{"formula": "CdPb₃Te₄", "sg": "#12", "xc": "PBEsol", "average volume per atom [Å³/atom]": 31.8}
{"formula": "B2 CsBr", "xc": "r²SCAN", "average volume per atom [Å³/atom]": 40.4}
{"formula": "GaInPAs", "sg": "#156", "xc": "PET-MAD-S 1.6 (machine-learned potential)", "average volume per atom [Å³/atom]": 24.3}
{"formula": "Ni", "measured": "volume 10.94 Å³/atom (diffraction)", "xc": "PBE", "average volume per atom [Å³/atom]": 10.9}